First-principles data

With rSCAN, we obtain for the (0 1 0) TiSiN2O surface in #9 (t_film = 11.6 Å) a VBM depth below vacuum of 5.47 eV.
Calculations on a two-dimensional (2D) nanosheet of TaMoS2Se2 in #6 (1-layer-thick film) with rev-vdW-DF2 (remark: doubtful: it includes the strain energy of another functional's geometry) yield a ΔHf of -0.83 eV/atom.
Calculations on the (1 0 0) orthorhombic RuB2 surface (t_film = 4.3 Å) with rVV10 (remark: doubtful) yield a density of electronic states g(E) within roughly 0.2 eV on either side of the Fermi level of 0.455 states/eV per atom.
With PBE, we obtain for silicon-site germanium in HfSiO4 in #216 (1 of 4 replaced) (remark: doubtful) a mean distance between the dopant and its 4 nearest neighbours of 1.758 angstrom.
Calculations on vacancy-ordered double perovskite Cs2MoCl6 in Fm-3m with PBE yield a lattice constant a of 10.61 angstrom, a volumetric mass density of 3.196 g/cm3, an average nearest-neighbour interatomic distance of 2.702 angstrom and a shortest interatomic distance of 2.400 angstrom. As measured, it has a = 10.27 Å (powder).
With LDA, we obtain for the (1 0 0) TiNbSi4 surface in #51 (t_film = 3.6 Å) an electron work function of 4.40 eV.
Calculations on Ti2PdNiSi4 in #6 with PBEsol yield a lattice constant a of 5.115 angstrom, a cell parameter along the b axis of 3.693 angstrom and a lattice constant c of 5.984 angstrom.
With vdW-DF2, we obtain for a two-dimensional (2D) nanosheet of PbO in #31 (1-layer-thick film) a ΔHf of -1.24 eV/atom.
With LDA, we obtain for Mo3TlTe3 in #176 a computed occupied-unoccupied gap of 0.000 eV.
With optB88-vdW, we obtain for Zr substituting for V in rock-salt VC in Fm-3m (1 in 16) (remark: doubtful: it includes the strain energy of another functional's geometry) a ΔE_sub of 0.29 eV.
With PBE, we obtain for a neutral oxygen vacancy defect (site 2 of 2) in LaAlO3 in #140 (pure-element reservoirs, 40-atom supercell) a formation energy of 6.14 eV.
With PBE+D3(BJ), we obtain for a film with its surfaces parallel to the (001) planes of AlCu (~13 Å thick, indexed on the ordered crystal's axes, outermost Cu replaced by Au) a density of electronic states g(E) within roughly 0.2 eV on either side of the Fermi level of 0.296 states/eV per atom.
With PBEsol, we obtain for selenium-site antimony (next to 2 Mo and 1 W) in a sheet of W2MoS4Se2 (1 of 6 replaced) (remark: doubtful) an electron work function of 5.71 eV.
With PBEsol, we obtain for the (110) surface of Pb3S2Se in I4/mmm (11.9 Å film) a specific surface energy of 0.23 J m⁻².
With r2SCAN, we obtain for a neutral nitrogen interstitial defect in gamma-Ta5Si3 (32-atom supercell) a maximum displacement of a host atom from its unrelaxed position of 0.072 angstrom.
Calculations on alpha-Si3N4 in #159 with LAK yield a computed largest energy gap near the Fermi level of 5.710 eV and a computed occupied-unoccupied gap of 5.710 eV. When it is measured, the optical gap is 5.6 eV (powder, diffuse reflectance edge).